bond-order (force field) predicts that ordered Cd$_{0.5}$Zn$_{0.5}$Te (space group P3m1, No. 156) (biaxial ε$_∥$ = -0.75%, (0001) plane) (remark: without LO-TO splitting) has a top optical phonon of 227 cm⁻¹.
PBEsol gives AuInSn (space group Amm2, No. 38) (ε_[001] = +1%, uniaxial) a density of states within about 0.4 eV of the Fermi level of 0.376 states/eV per atom, an energy relative to the unstrained cell of 0.243 meV/atom and a uniaxial stress, positive in tension of 0.551 GPa.
PBE gives wurtzite AlSb (space group P6$_3$mc, No. 186) (biaxial ε$_∥$ = -2%, (10-10) plane) a volume of 29 Å³ per atom. Experimentally, unstrained AlSb (F-43m) has a volume of 28.86 Å³/atom (diffraction).
PET-OMat-S (machine-learned potential) gives Cd$_2$HgS$_2$Se (space group P3m1, No. 156) a lowest optical phonon at the zone centre (negative if imaginary) of 26.08 cm⁻¹.
PBEsol gives an atomically thin sheet of PbI$_2$ an ionization potential of 6.3 eV.
PW91 gives NaSn$_3$ (space group Pm-3m, No. 221) (ε_[001] = -2.4%, uniaxial) (remark: doubtful) a mean Fermi velocity of 7.053 10⁵ m/s.
PBEsol gives Y$_2$Sc$_3$N$_5$ (space group R-3m, No. 166) (uniaxially strained by -3% along [0001], zero transverse strain) an energy relative to the unstrained cell of 14.26 meV/atom and a uniaxial stress, positive in tension of -12.12 GPa.
PBE gives Al$_5$N$_3$As$_2$ (space group I-4m2, No. 119) (remark: doubtful) a density of states within about 0.2 eV of the Fermi level of 0.047 states/eV per atom.
PBEsol gives BaAl$_2$ZrO$_6$ (space group I-42m, No. 121) a mean electron mass of 2.02 electron masses.
PBE+D3(BJ) gives t-Se (external pressure of 1.5 GPa) a change in volume of -5.114 %.
SevenNet-l3i5 (machine-learned potential) gives HfV2Nb2N5 (space group I4mm) (remark: without LO-TO splitting) a top optical phonon of 651 cm⁻¹.
PET-OMat-S (machine-learned potential) predicts that CdHg$_3$SeTe$_3$ (space group P4/mmm, No. 123) has a volume of 28 Å³ per atom.
GFN1-xTB (tight binding) predicts that PbSi$_7$C$_8$ (space group R3m, No. 160) (biaxial ε$_∥$ = -0.5%, (0001) plane) has a theoretical smallest direct gap of 2.314 eV.
PBEsol predicts that a sheet of InSb3Se6 (remark: doubtful) has an electron affinity of 4.7 eV.
PET-OMat-S (machine-learned potential) predicts that KGeAsCl$_2$ (space group P-6m2, No. 187) has a shear modulus (Hill average) of 5.23 GPa, a Young's modulus (Hill average) of 14.42 GPa, an elastic constant C11 of 25.64 GPa, an elastic constant C12 of 20.87 GPa, an elastic constant C13 of 9.41 GPa and an elastic constant C33 of 51.25 GPa.
r2SCAN predicts that KEuPd$_5$Cu$_5$ (space group Cmm2, No. 35) has a net moment of 0.6 μB per atom.